* Ba2TiMnO6 in Fm-3m, No. 225, Na incorporated on the Ba sublattice, 1-in-8 replacement: WC (remark: not the ground state) computed widest gap near the Fermi level 0.860 eV, computed gap between filled and empty levels 0.000 eV
* ordered Hf0.5Zr0.5Zn in P4mm, No. 99: PW91 density of states within about 0.2 eV of the Fermi level 0.678 states/eV per atom
* TiSSe in P-3m1, No. 164, neutral Ti vacancy defect (next to 6 S), 24 atoms per supercell: PBE+D3(BJ) density of states within about 0.4 eV of the Fermi level 0.461 states/eV per atom
* Mg3ZnTe4 in P-43m: HSE06@PBE computed band gap 2.56 eV
* Y2TaNbO8 in C2, N substituting for O (site 2 of 4), 12.5% N: GGA-PBE net spin moment of the cell 1 μB, largest spin moment on one atom 0.531 μB
* gallium mononitride: r²SCAN+D3(BJ) shear modulus (Hill average) 114.7 GPa, Young's modulus (Hill average) 289.1 GPa, elastic constant C11 367.7 GPa, elastic constant C12 136.9 GPa, elastic constant C13 98.32 GPa, elastic constant C33 406.8 GPa; vs experimental value: shear modulus 118 GPa, Young's modulus 295 GPa (nanoindentation), C11 390 GPa (298 K), C12 141 GPa (wurtzite, 300 K), C13 106 GPa (wurtzite, single crystal, bulk), C33 398 GPa (single crystal, 300 K)
* HfTe2 in P-3m1, sheet, 1 layer: PBE+D3(BJ) formation energy -0.68 eV/atom
* yttrium orthoniobate in P2/c, No. 13: GGA-PBEsol lowest optical phonon at the zone centre (negative if imaginary) 143.4 cm⁻¹
* Hf2Zr2CN3 in P-6m2, No. 187, neutral N vacancy defect (next to 6 Hf), 32 atoms per supercell: GGA-PBEsol mean outward shift of the defect site's first shell of neighbours 0.042 Å, largest shift of a host atom 0.043 Å
* GaAlNAs in P3m1, No. 156, neutral As vacancy defect (next to 1 Al and 3 Ga), 32 atoms per supercell: r²SCAN (remark: doubtful) density of states within about 0.4 eV of the Fermi level 0.203 states/eV per atom
* galena (PbS) in Fm-3m, (001) surface, 12.0 Å film: r²SCAN ionization energy 4.66 eV; vs experimental value: PbS (Fm-3m): ionisation energy 5 eV (photoemission threshold)
* Mn3Fe3Co2 in P-4m2, No. 115, vanadium incorporated on the Mn sublattice (next to 4 Fe and 4 Mn), 1-in-12 replacement: GGA-PBEsol (remark: doubtful) density of states within about 0.4 eV of the Fermi level 1.019 states/eV per atom, spin polarisation near the Fermi level 19.20 %, net spin moment of the cell 55.89 μB, largest spin moment on one atom 2.468 μB
* ordered Sn0.5Si0.5O2 in C2221, No. 20: HSE06@PBE computed smallest direct gap 4.934 eV
* (110)-oriented chalcopyrite CGSe surface, 5.9 Å thin film: GGA-PBEsol ionization energy 5.32 eV
* α-MoSi2 in I4/mmm, (001) surface, 15.6 Å film: PET-MAD-S 1.6 (machine-learned potential) surface energy 2.09 J/m2
* BiSb3Te6 in Cm, No. 8, two-dimensional crystal, 1L: PBE+D3(BJ) ionization energy 5.02 eV